Calculated properties

With DFT-PBEsol, we obtain for Cd5ZnS2Se4 in Cm a computed widest DOS gap near the Fermi level E_F of 0.726 eV and a computed electronic gap between occupied and empty levels of 0.726 eV.

Calculations on a neutral native Ge interstitial in VGeO4 in No. 82 (supercell of 30 atoms) with DFT-HSE06 (remark: doubtful) yield a computed widest DOS gap near the Fermi level E_F of 2.362 eV.

Calculations on AgNCO in Cmcm with HISS yield a computed widest DOS gap near the Fermi level E_F of 3.909 eV and a computed electronic gap between occupied and empty levels of 3.909 eV. Measurements on it find an optical gap of 4.0 eV (optical).

With DD-r2SCANH, we obtain for TlAlI4 in P21/c a computed widest DOS gap near the Fermi level E_F of 5.364 eV and a computed electronic gap between occupied and empty levels of 5.364 eV.

Calculations on H substituting for O in BaMnCO3F2 in P63/m (1 in 18) with DFT-r2SCAN yield a computed widest DOS gap near the Fermi level E_F of 1.873 eV and a computed electronic gap between occupied and empty levels of 1.334 eV.

With DFT-r2SCAN, we obtain for a Ge substitutional on Al in aluminum vanadate in No. 13 (1 of 4 replaced) (remark: doubtful) a computed widest DOS gap near the Fermi level E_F of 1.312 eV.

With r2SCAN+rVV10, we obtain for Sr substituting for Rb in RbGaCr2O8 in C2/m (1 in 4) a computed widest DOS gap near the Fermi level E_F of 2.406 eV and a computed electronic gap between occupied and empty levels of 0.083 eV.

Calculations on an As substitutional on Bi in NaMnBi in No. 129 (1 of 8 replaced) with DFT-HSE06 yield a computed widest DOS gap near the Fermi level E_F of 1.115 eV, a computed electronic gap between occupied and empty levels of 1.115 eV, a total spin magnetic moment of the cell of 0.000 Bohr magnetons and a maximum local spin moment of 4.415 Bohr magnetons.

Calculations on a neutral Cu-on-P antisite (10-fold site) in Cs3RbCu2P2 in Pm (32-atom cell) with DFT-HSE06 yield a computed widest DOS gap near the Fermi level E_F of 0.733 eV and a computed electronic gap between occupied and empty levels of 0.733 eV.

With DFT-HSE06, we obtain for Te substituting for S (site 1 of 3) in Cu2ZnSiS4 in Pmn21 (1 in 16) a computed widest DOS gap near the Fermi level E_F of 2.250 eV and a computed electronic gap between occupied and empty levels of 2.250 eV. Experiment gives undoped Cu2ZnSiS4 (wurtz-stannite, Pmn21) a band gap of 2.97 eV (300 K, indirect).

With B3PW91, we obtain for Cd4Zn3S4Se3 in R3m a computed widest DOS gap near the Fermi level E_F of 2.078 eV and a computed electronic gap between occupied and empty levels of 2.078 eV.

With DD-r2SCANH, we obtain for a neutral Se-on-Sn antisite defect in SnGeSe4 in No. 7 (supercell of 36 atoms) a computed widest DOS gap near the Fermi level E_F of 2.204 eV and a computed electronic gap between occupied and empty levels of 2.204 eV.

Calculations on a neutral Zn-on-Mg antisite defect (site 2 of 2) in Mg2HgZn3Te6 in No. 156 (supercell of 36 atoms) with HISS yield a computed widest DOS gap near the Fermi level E_F of 1.649 eV and a computed electronic gap between occupied and empty levels of 1.649 eV.

Calculations on a neutral Si monovacancy (site 6 of 7) in GeSi13 in No. 44 (supercell of 70 atoms) with M06-2X yield a computed widest DOS gap near the Fermi level E_F of 1.781 eV and a computed electronic gap between occupied and empty levels of 1.781 eV.

Calculations on Hf2N2O in I4/mmm with LAK yield a computed widest DOS gap near the Fermi level E_F of 2.621 eV and a computed electronic gap between occupied and empty levels of 2.621 eV.

Calculations on an Al substitutional on Sn (site 2 of 2) in Sn2BiTaO6 in No. 146 (1 of 8 replaced) with rMS-RPBEl yield a computed widest DOS gap near the Fermi level E_F of 2.053 eV and a computed electronic gap between occupied and empty levels of 0.000 eV.

With TASK, we obtain for a Co substitutional on Rh in NaRhSe2 in No. 166 (1 of 7 replaced) a computed widest DOS gap near the Fermi level E_F of 1.123 eV and a computed electronic gap between occupied and empty levels of 1.123 eV.

With DFT-HSE06, we obtain for a Ge substitutional on Bi (site 2 of 2) in rhombohedral barium bismuthate (1 of 6 replaced) a computed widest DOS gap near the Fermi level E_F of 0.835 eV and a computed electronic gap between occupied and empty levels of 0.000 eV.

Calculations on Na2LiScCl6 in R3 with DD-RSH-CAM yield a computed widest DOS gap near the Fermi level E_F of 8.190 eV and a computed electronic gap between occupied and empty levels of 8.190 eV.

Calculations on KLaTi2O6 in No. 44 with TASK yield a computed widest DOS gap near the Fermi level E_F of 2.780 eV and a computed electronic gap between occupied and empty levels of 2.780 eV.

Calculations on Sc3In2Al3N8 in No. 10 with DFT-r2SCAN yield a computed widest DOS gap near the Fermi level E_F of 1.907 eV and a computed electronic gap between occupied and empty levels of 1.907 eV.

With rVV10, we obtain for a P substitutional on S (site 1 of 4) in WMoS4 in No. 8 (1 of 24 replaced) a computed widest DOS gap near the Fermi level E_F of 0.697 eV and a computed electronic gap between occupied and empty levels of 0.000 eV. Measurements on undoped WMoS4 (alloy, P63/mmc) find a band gap of 1.4 eV (photoluminescence at ambient conditions).

With DD-PBE0, we obtain for a Se substitutional on S (site 5 of 6) in Cd2ZnS3 in No. 8 (1 of 18 replaced) a computed widest DOS gap near the Fermi level E_F of 2.628 eV and a computed electronic gap between occupied and empty levels of 2.628 eV.

Calculations on Co2Mn3O8 in C2/m with DFT-HSE06 yield a computed widest DOS gap near the Fermi level E_F of 2.500 eV, a computed electronic gap between occupied and empty levels of 2.500 eV and a maximum local spin moment of 2.728 Bohr magnetons.

With DD-r2SCANH, we obtain for a Se substitutional on O in spinel zinc gallate (1 of 16 replaced) a computed widest DOS gap near the Fermi level E_F of 3.635 eV and a computed electronic gap between occupied and empty levels of 3.635 eV.

With HISS, we obtain for a neutral Ga-on-In antisite defect (site 1 of 2) in In2Ga6Se7S in No. 156 (supercell of 48 atoms) a computed widest DOS gap near the Fermi level E_F of 1.946 eV and a computed electronic gap between occupied and empty levels of 1.946 eV.

With DFT (LDA), we obtain for MgZn2Te3 in No. 119 a computed widest DOS gap near the Fermi level E_F of 1.267 eV and a computed electronic gap between occupied and empty levels of 1.267 eV.

Calculations on a Sb substitutional on Se in Pb8SSe3Te4 in No. 166 (1 of 6 replaced) with BLYP yield a computed widest DOS gap near the Fermi level E_F of 0.463 eV and a computed electronic gap between occupied and empty levels of 0.000 eV.

With OFR2, we obtain for a Sb substitutional on Te (site 3 of 4) in MgCd3Te4 in No. 8 (1 of 24 replaced) a computed widest DOS gap near the Fermi level E_F of 1.113 eV and a computed electronic gap between occupied and empty levels of 0.000 eV.

With DD-r2SCANH, we obtain for a neutral Cu-on-Ta antisite defect in KCu2TaSe4 in No. 6 (supercell of 32 atoms) a computed widest DOS gap near the Fermi level E_F of 1.950 eV and a computed electronic gap between occupied and empty levels of 0.764 eV.

Calculations on a Cd substitutional on Tl in Tl2ZrBr6 in No. 148 (1 of 8 replaced) with DFT-HSE06 yield a computed widest DOS gap near the Fermi level E_F of 2.260 eV, a computed electronic gap between occupied and empty levels of 0.865 eV, a total spin magnetic moment of the cell of 1 Bohr magnetons and a maximum local spin moment of 0.401 Bohr magnetons.

With DFT-HSE06, we obtain for stannite Cu2ZnGeS4 in I-42m a computed widest DOS gap near the Fermi level E_F of 1.685 eV and a computed electronic gap between occupied and empty levels of 1.685 eV. Experiment gives Cu2ZnGeS4 (I-42m) a band gap of 2.25 eV (stannite, 300 K, direct).